Calculated properties

tetragonal BaTiO3 by hybrid DFT (HSE06) -> cell volume per atom 12.9 Å^3/atom; vs expt.: volume = 12.81 Å³/atom (298 K, diffraction)